{"compound": "CuSe (copper monoselenide)", "space_group": "P42/mmc", "method": "PBEsol", "formation enthalpy [eV atom⁻¹]": 0.06, "experimental value": "CuSe (P63/mmc): formation enthalpy = -41 kJ/mol (298 K, thermochemical tables)"}
{"compound": "NbMo", "space_group": "Pm-3m", "system": "on the lattice of TaNb", "method": "rSCAN", "near-Fermi-level density of states (DOS, window half-width ≈ 0.2 eV) [states/eV per atom]": 0.646, "⟨vF⟩ [10⁵ m/s]": 7.592}